| Compound | Space group | Case | Method | Result | experiment |
|---|---|---|---|---|---|
| CdS | P63/mmc | - | GGA-PBEsol | energy relative to the wurtzite structure 132.8 meV/atom | - |
| fcc Ti | - | +0.8% biaxial strain parallel to (111) | GGA-PBEsol | lattice constant a 4.070 Å; density 4.717 g/cm³; mean distance to the nearest neighbour 2.864 Å; shortest distance from Ti to its first shell of neighbours 2.864 Å; longest distance from Ti to its first shell of neighbours 2.892 Å; strain normal to the (111) plane -0.645 % | Ti (fcc, Fm-3m): a = 4.02 Å (film, nanostructure, nanocrystalline, initial growth stage, ion-beam sputtered); unstrained Ti (hcp, P63/mmc): density 4.507 g/cm³ (293 K) |
| CsCl-type PdMg | Pm$\bar{3}$m | +1% biaxial strain parallel to (001) | EAM (force field) | energy relative to the unstrained cell -0.269 meV/atom; mean in-plane stress, positive in tension -0.217 GPa | - |
| Mo2N | P42/mnm | - | GGA-PBEsol | volume 12.1 Å³ per atom | Mo2N (I41/amd): volume 11.76 Å³/atom (diffraction) |
| CdAs$_2$ | I4$_1$22 | -1.6% biaxial strain parallel to (001) | GGA-PBEsol | volume 24.2 Å³ per atom | - |
| D022 Al$_3$Ta | - | - | WC | density of states within about 0.2 eV of the Fermi level 0.155 states/eV per atom; mean Fermi velocity 3.490 10⁵ m/s | - |
| Cu$_2$BaSe$_2$ | I4/mmm | - | GGA-PBEsol | formation energy -0.90 eV per atom | - |
| A15 AlMo$_3$ | - | pressure: 6 GPa | GGA-PBEsol | resistivity at 300 K 17.3 μΩ cm | AlMo3 (Pm-3n) at ambient pressure: resistivity 45.9 μΩ cm (293 K) |